Within HSE06 hybrid DFT, NO₂F (space group Fdd2, No. 43) is found to have a calculated VBM–CBM gap of 6.62 eV.
Cd₃SeS₂ (space group P3̄m1, No. 164) was studied in r2SCAN+rVV10, where its calculated VBM–CBM gap equals 0.25 eV.
Within r2SCAN meta-GGA, TiN2 (space group I4/mmm) is found to have a calculated VBM–CBM gap of 0.00 eV.
Within r2SCAN meta-GGA, BN (space group P6̄m2, No. 187) is found to have a calculated VBM–CBM gap of 4.95 eV. As measured, it has an optical gap of 6.04 eV (deep-UV cryogenic micro-photoluminescence of the exciton).
ordered Sn₀.₂₅Ge₀.₇₅Te (space group R3m, No. 160) was studied in HSE06 hybrid DFT, where its calculated VBM–CBM gap equals 0.22 eV.
NiSmGe₃ (space group Cmmm, No. 65) was studied in r2SCAN meta-GGA (remark: 4f levels left out), where its calculated VBM–CBM gap equals 0.00 eV.
Sc2ReCu (space group Fm-3m) was studied in r2SCAN meta-GGA, where its calculated VBM–CBM gap equals 0.00 eV.
Within r2SCAN meta-GGA, AlYLi₂S₄ (space group I4̄2m, No. 121) is found to have a calculated VBM–CBM gap of 2.13 eV.
Within HSE06 hybrid DFT, YAsO₃ (space group P2₁/c, No. 14) is found to have a calculated VBM–CBM gap of 3.97 eV.
Within r2SCAN+U, TaCrO₄ (space group P2/m, No. 10) is found to have a calculated VBM–CBM gap of 1.68 eV. Experimentally, TaCrO4 (alloy, P42/mnm) has a band gap of 2.82 eV (UV-vis diffuse reflectance).
Within r2SCAN meta-GGA, layered perovskite MoSr₂O₄ (space group I4/mmm, No. 139) is found to have a calculated VBM–CBM gap of 0.00 eV. As measured, it has a band gap of 0 eV (a metal, no gap).
Rb₂Te₂ (space group Pbam, No. 55) was studied in HSE06 hybrid DFT, where its calculated VBM–CBM gap equals 1.64 eV.
Within r2SCAN+rVV10, CdLiBS₃ (space group Cc, No. 9) is found to have a calculated VBM–CBM gap of 3.26 eV.
NOBF₄ (space group Pnma, No. 62) was studied in HSE06+D3, where its calculated VBM–CBM gap equals 4.95 eV.
beta-B2O3 (space group Cmc21) was studied in DD-RSH-CAM, where its calculated VBM–CBM gap equals 12.97 eV. Measurements on B2O3 (amorphous) find an optical gap of 7.2 eV (UV absorption edge).
Within HSEsol, Ga₁₂Zn₅O₂N₁₄ (space group Imm2, No. 44) is found to have a calculated VBM–CBM gap of 2.16 eV.